At the HSE06 level, the (100) face of lithium indium sulfide (Pna21) (10.3 Å thick film) shows a calculated smallest direct gap of 2.811 eV. Measurements on bulk LiInS2 (orthorhombic wurtzite-type (beta-NaFeO2 type), Pna21) find a band gap of 3.72 eV (single crystal, 80 K, optical absorption edge).

According to HSE06+D3, Cr2Ta2O11 (R-3m) has a calculated smallest direct gap of 3.202 eV and a hole mass (harmonic mean over directions) of 2.015 m_e.

At the PBEsol level, the (100) face of ordered In0.8Ga0.2P (I-4m2) (6.1 Å thick film) shows a calculated smallest direct gap of 0.849 eV. When bulk In0.8Ga0.2P (alloy, F-43m) is measured, the band gap is 1.54 eV (single crystal, 300 K, direct, absorption).

At the HISS level, a (11-20) thin film of BeK2Rb2As2 (thickness ≈ 8 Å, indices referred to the ordered cell) shows a calculated smallest direct gap of 0.889 eV.